At the PET-OMat-S (machine-learned potential) level, monoclinic B5P2AsSb2 (C2) shows a bulk modulus B0 of 122 GPa.

According to r2SCAN, orthorhombic Ga2Ta2ScHf (Imma) has an atomic volume of 19 Å³/atom.

According to AM05, orthorhombic InHg2RbSe4 (I222) (cell parameters taken from CsHg2InSe4) has a computed electronic band gap of 1.7 eV.

According to LDA+SOC, NaLiTa2S4 (P-3m1) (-0.5% biaxial strain in the (0001) plane) has an atomic volume of 16 Å³/atom.

According to GW (G₀W₀@r2SCAN), tetragonal Al2CuAsSe2 (I-4m2) has a computed electronic band gap of 1.5 eV.

According to r2SCAN, WTiSi3C5 (P3m1) (-2.4% uniaxial strain along [11-20]) has an atomic volume of 11 Å³/atom.

According to HSE06, TiNiIrSn (I-4m2) has a net magnetic moment μ of 0.2 μB per atom.

According to r2SCAN+D3(BJ), 1T-HfS2 (P-3m1) (-0.75% (0001) biaxial strain) (remark: without LO-TO splitting) has a maximum zone-center phonon frequency (no LO-TO splitting) of 343 cm-1. Experimentally, unstrained HfS2 (1T, P-3m1) has a highest zone-centre phonon of 340.2 cm⁻¹ (300 K, Raman scattering).

According to HSE06, CdTe (R3m) has an ω_max(Γ) of the simulation cell of 150.0 cm-1.

According to r2SCAN, AlPbO3 (P-31m) (+0.5% uniaxial strain along [11-20]) has an atomic volume of 15 Å³/atom.

According to PBEsol, hexagonal RuTaGe (P-6m2) has a bulk modulus B0 of 239 GPa.

At the r2SCAN level, tetragonal CuCaSb (P4/nmm) shows an atomic volume of 23 Å³/atom. Measurements on CuCaSb (P63/mmc) find a volume of 23.29 Å³/atom (diffraction).

At the HSE06 level, tetragonal InTlTe2 (at 3 gigapascals) shows a computed lowest direct bandgap of 0.821 eV.

At the rVV10 level, triclinic In2Se5S (P1) shows a ΔHf of -0.3 eV atom⁻¹.

According to PBEsol, tetragonal NaO4Cl (I-42m) (remark: doubtful) has a lowest ω_opt(Γ) (< 0 if imaginary) of 116.0 cm-1.

At the PBEsol level, tetragonal Rb2TeO4 (I4/mmm) shows a ΔHf of -1.4 eV atom⁻¹.

According to r2SCAN, rhombohedral HfAl2MgO6 (R3) has a bulk modulus B0 of 195 GPa.

At the SevenNet-0 (machine-learned potential) level, cubic SnNiPd2 (Fm-3m) (remark: doubtful: the cell is unstable against strain in DFT) shows an elastic modulus C11 of 135.3 GPa, an elastic modulus C12 of 153.0 GPa and an elastic modulus C44 of 40.55 GPa.

At the PET-OMat-S (machine-learned potential) level, Hf2ZnN (R-3m) shows an atomic volume of 16 Å³/atom.

According to CHGNet 0.3.0 (machine-learned potential), GaNb2C MAX phase (+2.4% (10-10) biaxial strain) has an E_strain of 5.268 meV/atom and a mean in-plane stress (negative in compression) of 2.605 GPa.

According to r2SCAN, orthorhombic Ni2PtCo (F222) has an electronic DOS in a window of about ±0.4 eV centered on the Fermi energy of 0.959 states/eV per atom, a near-EF spin polarization of -69.97 % and a maximum spin magnetic moment on a single atom of 2.059 μB.

At the SevenNet-0+D3(BJ) (machine-learned potential) level, YInSiGeO7 (P1) shows an isotropic aggregate VS of 3.114 km/s and a θD^el of 440.9 K.

At the rSCAN level, orthorhombic SnSi3 (Pmma) (-2% [001] uniaxial strain) shows a computed electronic band gap of 0.0 eV.

At the PBEsol level, tetragonal NbTiCN (P4/mmm) shows an electronic DOS in a window of about ±0.2 eV centered on the Fermi energy of 0.374 states/eV per atom, a Fermi velocity averaged over the Fermi surface of 7.269 10⁵ m/s, a polycrystalline shear modulus in the Voigt-Reuss-Hill approximation of 200.1 GPa, an E_Hill of 493.4 GPa, an elastic modulus C11 of 556.0 GPa and an elastic modulus C12 of 220.2 GPa. When NbTiCN (alloy, Fm-3m) is measured, the Young's modulus is 460 GPa (sound velocity).

According to LDA+U, trigonal ZnCdMgO3 (P3m1) (+0.75% [1-100] uniaxial strain) has a computed electronic band gap of 0.6 eV.

At the r2SCAN level, orthorhombic TiGa2O5 (Cmcm) shows a computed electronic band gap of 3.4 eV.

According to HSE06, rhombohedral SnPb4S4Se (R-3m) (-2% (0001) biaxial strain) has a computed lowest direct bandgap of 0.443 eV, an E_strain of 5.823 meV/atom and a mean in-plane stress (negative in compression) of -1.774 GPa.

At the PBEsol level, trigonal Zn2SrP2 (P-3m1) (at 3 gigapascals) shows a lowest ω_opt(Γ) (< 0 if imaginary) of 87.52 cm-1, an average lattice thermal conductivity at room temperature of 11.22 W/(m K), a phonon thermal conductivity κph in the plane normal to c at room temperature of 13.20 W/(m K), a lattice thermal conductivity κL along c at room temperature of 7.268 W/(m K) and a directionally averaged lattice thermal conductivity at room temperature without isotope scattering of 12.03 W/(m K).

According to MS2, cubic SnAuPdZr (F-43m) (cell parameters taken from ZrPdCuSn) has an electronic DOS in a window of about ±0.2 eV centered on the Fermi energy of 0.325 states/eV per atom.

According to r2SCAN, Ba2CuO2F (R-3m) (+2% biaxial strain in the (0001) plane) has an E_strain of 3.423 meV/atom and a mean in-plane stress (negative in compression) of 1.222 GPa.

At the PBEsol level, BC8 Si (remark: doubtful: two programs disagree under PBEsol) shows an orientation-averaged linear thermal expansion coefficient αL(300 K) of 0.056 ppm/°C. Experiment gives Si (Fd-3m) a linear thermal expansion coefficient of 2.6 10⁻⁶/K (300 K).

According to PBEsol, trigonal In6NP2As3 (P3m1) has a polycrystalline shear modulus in the Voigt-Reuss-Hill approximation of 26.25 GPa, an E_Hill of 69.30 GPa, an elastic modulus C11 of 100.6 GPa, an elastic modulus C12 of 47.84 GPa, an elastic modulus C13 of 39.81 GPa and an elastic modulus C33 of 122.2 GPa.